First-principles data

HgNaPO4 in Cmcm, no. 63
functional: HSE
computed energy band gap: 3.32 eV

Hg4SiSe6 in Cc, no. 9
functional: HSE
computed energy band gap: 0.74 eV

Zn(OH)2 in P21
functional: HSE
computed energy band gap: 4.21 eV

ScBiSr2O6 in R-3, no. 148
functional: G0W0 with spin-orbit coupling
computed energy band gap: 4.37 eV

Bi2YLi3Se2S4 in C2/m, no. 12
functional: G0W0 with spin-orbit coupling
computed energy band gap: 2.04 eV

GaIBr4Cl4 in C2, no. 5
functional: HSE
computed energy band gap: 2.33 eV

Sn8Ba13Si6As22 in I-42m, no. 121
functional: HSE
computed energy band gap: 1.18 eV

Ca2AsCl in R-3m, no. 166
functional: DD-RSH-CAM with spin-orbit coupling
computed energy band gap: 2.43 eV

CuHgSeBr in Pmma
functional: HSE
computed energy band gap: 1.81 eV

Zr3Lu2O9 in P-1, no. 2
functional: r²SCAN
computed energy band gap: 4.11 eV

RbBrCl2 in Pnma, no. 62
functional: G0W0 with spin-orbit coupling
computed energy band gap: 5.31 eV

lithium indium oxide (LiInO2) in R-3m, no. 166
functional: HSE
computed energy band gap: 4.04 eV
observed: LiInO2 (tetragonal, I41/amd): band gap 4.0 eV (powder, UV-vis diffuse reflectance)